r2SCAN gives ArTl2F6 (#225) a theoretical Eg of 1.36 eV.
HSE06 predicts that TlCdO2Cl (#12) has a theoretical Eg of 1.82 eV.
PBE gives the lanthanum zinc iodide La2Zn2I (#194) a theoretical Eg of 0.00 eV.
r2SCAN gives the scandium nickel silicide Sc2NiSi6 (#139) a theoretical Eg of 0.00 eV.
In experiments on I (Cmce), the band gap is 1.3 eV. HSE06 gives orthorhombic elemental iodine a theoretical Eg of 1.67 eV.
HSE06 gives the lithium copper phosphide Li2CuP (#63) a theoretical Eg of 0.59 eV.
In experiments on Ag2Se (P212121), the band gap is 0.15 eV (orthorhombic). r²SCAN+D4 predicts that naumannite (disilver selenide) has a theoretical Eg of 0.00 eV.
HSE06 predicts that Cd2B2O5 (C2) has a theoretical Eg of 3.99 eV.
HSE06 predicts that SnI2F2 (#139) has a theoretical Eg of 1.35 eV.
HSEsol gives LiBaBSe3 (#19) a theoretical Eg of 3.72 eV.
HSE06 predicts that the radium aluminum niobium oxide Ra2AlNbO6 (#225) has a theoretical Eg of 4.45 eV.
HSE06 with spin-orbit coupling predicts that PaCI (P4/nmm) has a theoretical Eg of 1.68 eV.
r2SCAN predicts that CaFe2S4 (P21/c) has a theoretical Eg of 1.14 eV.
HSE06 predicts that scandium oxide bromide (#59) has a theoretical Eg of 4.79 eV.
HSE06 gives thorium nitride iodide (#129) a theoretical Eg of 3.61 eV.
r²SCANh gives the strontium cadmium oxide SrCdO2 (#166) a theoretical Eg of 3.09 eV.